DFT results

ZnScGaO4 (space group R3m) by r2SCAN → low-frequency dielectric constant 14.5
gamma-C2S by r2SCAN+U → magnetic moment 0.00 μ_B/atom
Zn3InAlO6 (space group R3m) by r2SCAN → average volume per atom 11.4 Å3/atom
Ca2NdTaO6 (space group Pc), (111) surface by r2SCAN → surface formation energy 1.28 J/m2
SrMgCl4 (space group I41/a) by r2SCAN → K_0 35 GPa
Rh3CuAl2 (space group P-3m1) by r2SCAN → E_form -0.81 eV per atom
Mg3Fe3(PO4)4 (space group P1) by r2SCAN → shear modulus 35 GPa, Young's modulus 91 GPa
MgZnSeS (space group P3m1) by r2SCAN → K_0 62 GPa
MgZn3Te4 (space group I-42m), temperature: 900, bands: hse06, doping: 19 by Boltzmann transport at a constant relaxation time (r2SCAN's bands fitted to HSE06's, with spin-orbit coupling) → n-type Seebeck coefficient S (10¹⁹ cm⁻³, 900 K, CRTA) -234 μV/K, electron conductivity effective mass at 900 K and a carrier concentration of 10¹⁹ cm⁻³ 0.19 m_e, N_v*K* for 10¹⁹ electrons/cm³ at T = 900 K 1.1, (S²σ)_max for electron doping (CRTA, τ = 10 fs, T = 900 K) 29.9 μW/(cm K²), n-type PF_max (best axis, 900 K, τ = 10 fs) 34.9 μW/(cm K²), n-type power factor anisotropy at 900 K (best-axis peak over worst-axis value at the same doping) 1.7
VSb3O7 (space group P-1) by DD-RSH-CAM with spin-orbit coupling → calculated bandgap energy 4.48 eV
Mg2InN (space group P63/mmc) by Boltzmann equation in the hybrid HSE06 (remark: without scattering by electrons; metallic, and in good metals electrons carry most of the heat; the lattice part leaves out scattering by electrons, so may be too high) → κ_e at room temperature (Wiedemann–Franz, r2SCAN) 18.00 W/(m·K), max-to-min anisotropy ratio of the phonon thermal conductivity at room temperature from HSE06 BTE calculations 4.86, smallest eigenvalue of κ_lat (HSE06, phonon BTE, T = 300 K) 1.97 W/(m·K), mean phonon thermal conductivity at room temperature from Boltzmann transport with the HSE06 hybrid functional 7.05 W/(m·K)
Cu2BeSnTe4 (space group I-4) by r2SCAN → maximum directional lattice thermal conductivity at room temperature from the Boltzmann transport equation with r2SCAN 8.71 W/(m·K), r2SCAN gain in phonon thermal conductivity at room temperature with all elements monoisotopic 2.5 %
TaNb4Sb4 (space group I4/m) by r2SCAN+rVV10 → hyperbolic window width ΔE 0.00 eV, metric chroma (C*) 3, CIELAB lightness 75, a* (CIE 1976 L*a*b*) 0.00, b* (yellowness/blueness) 3, minimum plasma energy over polarizations 2.47 eV
Ga2S5 (space group C2/m) by rev-vdW-DF2 → density 3.33 g/cc, signed distance to the hull of all other phases (positive above) 114 meV/atom
tetragonal WSi2 (space group I4/mmm) by r2SCAN → average volume per atom 13.4 Å3/atom [expt.: volume 13.48 Å³/atom (diffraction)]
ZrSiO4 (space group I41/amd) by Boltzmann equation in r2SCAN → fractional contribution of intermode tunnelling to κ_ph at T = 600 K from the phonon Boltzmann equation in r2SCAN 6.00 %, anisotropy factor κ_lat(max)/κ_lat(min) at T = 600 K from the BTE with the r2SCAN meta-GGA 1.19, r2SCAN BTE phonon thermal conductivity κ_ph in the direction of poorest heat conduction at 600 K 9.58 W/(m·K), mean relative phonon linewidth at 600 K (BTE, r2SCAN) 1.90 %, Tr(κ_L)/3 (r2SCAN, T = 600 K) 10.19 W/(m·K)
Rh2Zn3 (space group I4/mmm) by r2SCAN → E_form -0.41 eV per atom
K6PbSe4 (space group P63mc) by r2SCAN → magnetic moment 0.00 μ_B/atom
Sr3Al2O6 (space group C2/c), temperature: 900, bands: hse06, carriers: electrons, doping: 19 by r2SCAN's bands fitted to HSE06's (with spin-orbit coupling) → bandgap of the input band structure (HSE06 with SOC) 5.07 eV
TaW3 (space group Fm-3m) by Ziman's formula (on r2SCAN's electron-phonon coupling, with PBEsol's spin-orbit correction) → r2SCAN phonon-limited temperature coefficient of resistivity α at room temperature with any correction for spin-orbit coupling 0.369 % per K
Y4N3 (space group R-3m) by r2SCAN with the coupling to phonons → r2SCAN electronic specific heat coefficient γ, including any spin-orbit correction 4.19 mJ/(mol K²)
AgSn4Se5 (space group I4/m) by r2SCAN+rVV10 → E_form -0.39 eV per atom
pyrite-type MgSe2, (100) slab by r2SCAN+rVV10 → surface formation energy 0.52 J/m2
MgCd2(PO4)2 (space group P-1) by r2SCAN+U → shear modulus 33 GPa, Young's modulus 87 GPa